DFT results

| Compound | Symmetry | Case | measured | Method | Result |
|---|---|---|---|---|---|
| AgAl$_6$ | R$\bar{3}$ | - | - | DFT (LDA) | density of states within about 0.2 eV of the Fermi level 0.354 states/eV per atom |
| B1 calcium sulphide | - | +0.8% biaxial strain in the (111) plane | - | DFT (LDA) | energy relative to the unstrained cell 1.077 meV/atom; mean in-plane stress, positive in tension 0.974 GPa |
| C15 CaIr$_2$ | - | - | - | DFT-PBE | density of states within about 0.2 eV of the Fermi level 0.979 states/eV per atom |
| Mg$_3$SbAs | C2/m | - | - | PET-OMAD-S (machine-learned potential) | elastic Debye temperature 269.1 K |
| L12 YPd$_3$ | Pm$\bar{3}$m | - | - | DFT-PBEsol | density of states within about 0.2 eV of the Fermi level 0.585 states/eV per atom; mean Fermi velocity 4.062 10⁵ m/s; shear modulus (Hill average) 61.86 GPa; Young's modulus (Hill average) 162.7 GPa; elastic constant C11 202.9 GPa; elastic constant C12 118.3 GPa |
| cubic BAs | F-43m | +0.8% biaxial strain in the (111) plane | unstrained BAs (F-43m): volume = 13.63 Å³/atom (diffraction) | BLYP | volume 15 Å³ per atom |
| BaAgSb | P6$_3$/mmc | - | - | PET-OMAD-S (machine-learned potential) | shear modulus (Hill average) 26.47 GPa; Young's modulus (Hill average) 65.29 GPa; elastic constant C11 96.48 GPa; elastic constant C12 29.93 GPa; elastic constant C13 22.73 GPa; elastic constant C33 47.60 GPa |
| Y2C | R-3m | at 3 GPa | - | DFT-PBEsol | change in volume -4.384 % |
| Ag3Sn | Pm-3m | - | - | DFT-r2SCAN | density of states within about 0.2 eV of the Fermi level 0.301 states/eV per atom; mean Fermi velocity 11.88 10⁵ m/s |
| rhombohedral Al4C3 | R-3m | +1% biaxial strain in the (0001) plane | - | DFT-PBEsol | static dielectric constant 18 |
| Sc$_3$AlN$_4$ | I4/mmm | -1% biaxial strain in the (001) plane | - | DFT-PBEsol | volume 10 Å³ per atom |
| CdZn$_3$O$_4$ | Cm | - | - | WC | formation energy -1.4 eV per atom |
| alpha-tin | Fd$\bar{3}$m | +2.4% biaxial strain in the (111) plane | unstrained Sn (Fd-3m): volume = 34.19 Å³/atom (diffraction) | GFN1-xTB (tight binding) | volume 35 Å³ per atom |
| Ti$_3$MoAl$_2$N$_2$ | P3m1 | - | - | DFT (LDA) | density of states within about 0.2 eV of the Fermi level 0.439 states/eV per atom |
| TiWCo$_6$ | P$\bar{6}$m2 | - | - | EAM (force field) | elastic constant C11 149.0 GPa; elastic constant C12 274.3 GPa; elastic constant C13 112.1 GPa; elastic constant C33 304.0 GPa; elastic constant C44 41.40 GPa |
| Hf$_2$ZrC$_3$ | P$\bar{3}$m1 | on the lattice of Hf2TiC3 | - | DFT (LDA) | density of states within about 0.2 eV of the Fermi level 0.136 states/eV per atom |